Q: What does r²SCAN+rVV10 give for Pt1 Se4 Sn1 (space group #164) (remark: doubtful: it relaxed to a cell whose proportions differ from the given one's by over 8%)?
A: The cell volume per atom is 23.9 A^3/atom.

Q: What does PET-OMat-S (machine-learned potential) give for Co2 Ir1 Ru1 (space group #12) (uniaxial strain ε = -1.6% along [010])?
A: The cell volume per atom is 12.5 A^3/atom.

Q: What does PET-MAD-S 1.6 (machine-learned potential) give for C1 N6 Si1 W8 (space group #42)?
A: The cell volume per atom is 10.9 A^3/atom.

Task: estimate the PBEsol result for Cd6S5Se (space group P3m1).
Answer: cell volume per atom 25.2 A^3/atom

Task: estimate the rev-vdW-DF2 result for Cd2 Se1 Sn1 Te2 (space group #156).
Answer: cell volume per atom 27.7 A^3/atom

In the lab, Cu2HgSnSe4 (I-42m) shows a volume of 24.25 Å³/atom (diffraction).
Q: What does WC give for stannite Cu2HgSnSe4 (space group I-42m)?
A: The cell volume per atom is 24.9 A^3/atom.

Task: estimate the PBE+U result for Co7 Mn1 O12 (space group #2).
Answer: cell volume per atom 9.0 A^3/atom

Task: estimate the PET-OMAD-S+D3(BJ) (machine-learned potential) result for As1 Mg2 Rb1 Se1 (space group #119).
Answer: cell volume per atom 30.7 A^3/atom

Q: What does PBE+U give for Cd1 Cr2 O7 Sr2 (space group #15)?
A: The cell volume per atom is 16.4 A^3/atom.

Task: estimate the rev-vdW-DF2 result for Al1 As1 B1 N1 (space group #156).
Answer: cell volume per atom 14.0 A^3/atom

In experiments on NiCO3 (R-3c), the volume is 9.05 Å³/atom (diffraction).
Q: What does MACE-MPA-0 (machine-learned potential) give for NiCO<sub>3</sub> (nickel carbonate) (space group #167)?
A: The cell volume per atom is 9.2 A^3/atom.

Task: estimate the PBE+D3(BJ) result for S1 Te1 W1 (space group #187).
Answer: cell volume per atom 20.5 A^3/atom